{"compound": "CdIn2O4 (cadmium indium oxide)", "space_group": "I41/amd", "system": "silicon incorporated on the oxygen sublattice, substitution level 1/16", "method": "HSE06", "remark": "doubtful: the moment doesn't fit the electron count, so bands are partly filled on this k-mesh", "computed widest gap near the Fermi level [eV]": 1.221, "computed gap between filled and empty levels [eV]": 0.000, "net spin moment of the cell [μB]": 1, "largest spin moment on one atom [μB]": 0.230}
{"compound": "Ni2Mo3O8", "space_group": "P63mc", "system": "silicon incorporated on the oxygen sublattice (next to 2 Mo and 2 Ni), substitution level 1/16", "method": "HSE06", "remark": "doubtful", "computed widest gap near the Fermi level [eV]": 1.606, "computed gap between filled and empty levels [eV]": 1.606, "net spin moment of the cell [μB]": 6, "largest spin moment on one atom [μB]": 1.749, "measured": "undoped Ni2Mo3O8 (polar hexagonal A2Mo3O8 (kamiokite type), P63mc): band gap 1.7 eV (single crystal, optical transmittance)"}
{"compound": "SrCa2N2", "space_group": "P-3m1", "system": "arsenic incorporated on the nitrogen sublattice, substitution level 1/12", "method": "HSE06", "computed widest gap near the Fermi level [eV]": 2.432, "computed gap between filled and empty levels [eV]": 2.432}
{"compound": "Rb2K2CdBi2", "space_group": "R-3m", "system": "mercury incorporated on the cadmium sublattice, substitution level 1/4", "method": "PBEsol", "computed widest gap near the Fermi level [eV]": 0.344, "computed gap between filled and empty levels [eV]": 0.344}
{"compound": "Tl2ZrBr6", "space_group": "R-3", "system": "niobium incorporated on the zirconium sublattice, substitution level 1/4", "method": "GW (G0W0 from r²SCAN)", "computed widest gap near the Fermi level [eV]": 1.776, "computed gap between filled and empty levels [eV]": 1.480}
{"compound": "ordered Sn0.125Ge0.625Si0.25", "space_group": "Amm2", "system": "carbon incorporated on the silicon sublattice, substitution level 1/8", "method": "r²SCAN0", "remark": "doubtful", "computed widest gap near the Fermi level [eV]": 0.857, "computed gap between filled and empty levels [eV]": 0.857}
{"compound": "PbFe2P4O14", "space_group": "P-1", "system": "neutral lead-on-iron antisite (site 2 of 2), supercell of 42 atoms", "method": "LDA", "remark": "not the ground state", "computed widest gap near the Fermi level [eV]": 0.479, "computed gap between filled and empty levels [eV]": 0.182}
{"compound": "double perovskite Bi2MnNiO6", "space_group": "P21/c", "system": "tin incorporated on the bismuth sublattice, substitution level 1/8", "method": "r²SCAN+rVV10", "remark": "doubtful", "computed widest gap near the Fermi level [eV]": 0.715}
{"compound": "MgGa2SnN4", "space_group": "I-42m", "system": "indium incorporated on the tin sublattice, substitution level 1/4", "method": "DD-PBE0", "remark": "doubtful", "computed widest gap near the Fermi level [eV]": 1.423, "net spin moment of the cell [μB]": 1}
{"compound": "Cd4ZnS4Te", "space_group": "Imm2", "system": "neutral sulfur vacancy (site 4 of 4), supercell of 30 atoms", "method": "r2SCAN", "computed widest gap near the Fermi level [eV]": 0.780, "computed gap between filled and empty levels [eV]": 0.780}
{"compound": "InBiSe2", "space_group": "R3m", "system": "neutral Se vacancy (site 1 of 2), 28-atom cell", "method": "HSE06", "computed widest gap near the Fermi level [eV]": 0.323, "computed gap between filled and empty levels [eV]": 0.323}
{"compound": "Cd3ZnSSe3", "space_group": "P3m1", "system": "Bi substituting for Se (site 2 of 3), 1 in 12", "method": "HSE06", "remark": "doubtful: a missing or small moment may come from starting with too little spin, or none", "computed widest gap near the Fermi level [eV]": 0.311, "net spin moment of the cell [μB]": 0.000, "largest spin moment on one atom [μB]": 0.000}
{"compound": "wurtzite-stannite Cu2ZnGeS4", "space_group": "Pmn21", "method": "PBEsol", "computed widest gap near the Fermi level [eV]": 0.515, "computed gap between filled and empty levels [eV]": 0.515, "measured": "band gap 2.0 eV (orthorhombic)"}
{"compound": "La3CuSnS7", "space_group": "P63", "system": "zinc incorporated on the copper sublattice, substitution level 1/4", "method": "r²SCAN+SOC", "computed widest gap near the Fermi level [eV]": 1.631, "computed gap between filled and empty levels [eV]": 0.000}
{"compound": "InGa3PAs3", "space_group": "Amm2", "system": "Ge substituting for Ga (next to 2 As and 2 P), 1 in 12", "method": "HSE06", "computed widest gap near the Fermi level [eV]": 0.328, "computed gap between filled and empty levels [eV]": 0.000}
{"compound": "AlSb (aluminium antimonide)", "space_group": "F-43m", "system": "vanadium incorporated on the aluminum sublattice, substitution level 1/16", "method": "GW (G0W0 from r²SCAN)", "computed widest gap near the Fermi level [eV]": 1.117, "computed gap between filled and empty levels [eV]": 1.117, "measured": "undoped AlSb (F-43m): band gap 1.65 eV (indirect)"}
{"compound": "tetragonal strontium titanium trioxide", "space_group": "I4/mcm", "method": "DD-r²SCANH", "computed widest gap near the Fermi level [eV]": 3.807, "computed gap between filled and empty levels [eV]": 3.807, "measured": "band gap 3.26 eV (perovskite, single crystal, 3 K, optical absorption)"}
{"compound": "tetragonal WO3", "space_group": "P4/ncc", "method": "BLYP", "computed widest gap near the Fermi level [eV]": 1.111, "computed gap between filled and empty levels [eV]": 1.111, "measured": "WO3 (monoclinic I (γ), P21/c): band gap 2.71 eV (quasi-cubic-like crystals, nearly equal {002}, {200}, {020} facets)"}
{"compound": "BaSrGeSe4", "space_group": "P21/m", "system": "arsenic incorporated on the selenium sublattice (site 2 of 3), substitution level 1/16", "method": "HSEsol", "computed widest gap near the Fermi level [eV]": 1.337, "computed gap between filled and empty levels [eV]": 0.694, "net spin moment of the cell [μB]": 1, "largest spin moment on one atom [μB]": 0.380}
{"compound": "B20 ruthenium monosilicide", "system": "gold incorporated on the silicon sublattice, substitution level 1/16", "method": "HSE06", "computed widest gap near the Fermi level [eV]": 0.260, "computed gap between filled and empty levels [eV]": 0.000, "measured": "undoped RuSi (P213): band gap 0.31 eV (activated resistivity)"}
{"compound": "ordered InP0.5As0.5", "space_group": "Cm", "system": "neutral arsenic-on-indium antisite (site 2 of 4), supercell of 32 atoms", "method": "HSE06", "computed widest gap near the Fermi level [eV]": 0.517, "computed gap between filled and empty levels [eV]": 0.517}
{"compound": "InAl3AsSb3", "space_group": "P1", "system": "neutral arsenic-on-aluminum antisite (site 1 of 3), supercell of 32 atoms", "method": "r2SCAN", "computed widest gap near the Fermi level [eV]": 0.402, "computed gap between filled and empty levels [eV]": 0.402}
{"compound": "NaAgIn2Te4", "space_group": "I-42m", "system": "cadmium incorporated on the indium sublattice, substitution level 1/8", "method": "PBEsol", "computed widest gap near the Fermi level [eV]": 0.279, "computed gap between filled and empty levels [eV]": 0.000}
{"compound": "MgMn2P2O8F2", "space_group": "P1", "system": "neutral magnesium-on-manganese antisite (site 1 of 2), supercell of 30 atoms", "method": "HSE06", "computed widest gap near the Fermi level [eV]": 2.522, "computed gap between filled and empty levels [eV]": 2.522, "net spin moment of the cell [μB]": 11, "largest spin moment on one atom [μB]": 3.462}
{"compound": "K3H2F", "space_group": "Immm", "system": "O substituting for F, 1 in 5", "method": "HISS", "remark": "doubtful", "computed widest gap near the Fermi level [eV]": 3.075}
{"compound": "Sr3AsClBr2", "space_group": "P4/mmm", "system": "selenium incorporated on the bromine sublattice, substitution level 1/8", "method": "HSE06", "computed widest gap near the Fermi level [eV]": 2.461, "computed gap between filled and empty levels [eV]": 0.000}
{"compound": "Ca2Nb2O7", "space_group": "Fd-3m", "system": "Lu substituting for Nb, 1 in 8", "method": "DSH", "computed widest gap near the Fermi level [eV]": 2.657, "net spin moment of the cell [μB]": 2, "largest spin moment on one atom [μB]": 0.489, "measured": "undoped Ca2Nb2O7 (phase not stated): band gap 4.3 eV (powder)"}
{"compound": "LaYTiO5", "space_group": "P1", "method": "HSE06", "computed widest gap near the Fermi level [eV]": 4.726, "computed gap between filled and empty levels [eV]": 4.726}
{"compound": "WMo4S4Se6", "system": "free-standing 2D crystal", "method": "HISS", "computed widest gap near the Fermi level [eV]": 2.113, "computed gap between filled and empty levels [eV]": 2.113}
{"compound": "CsRhSe2", "space_group": "R3m", "system": "neutral copper at an interstitial site, supercell of 28 atoms", "method": "DD-r²SCANH", "computed widest gap near the Fermi level [eV]": 1.002, "net spin moment of the cell [μB]": 1, "largest spin moment on one atom [μB]": 0.155}
{"compound": "Rb2P3", "space_group": "Fmmm", "system": "neutral phosphorus vacancy (site 1 of 2), supercell of 30 atoms", "method": "r²SCAN+D3(BJ)", "computed widest gap near the Fermi level [eV]": 0.347, "computed gap between filled and empty levels [eV]": 0.317}
{"compound": "Rb2RhCo2S4", "space_group": "Fmmm", "method": "HSE03", "computed widest gap near the Fermi level [eV]": 1.366, "computed gap between filled and empty levels [eV]": 1.366, "largest spin moment on one atom [μB]": 1.223}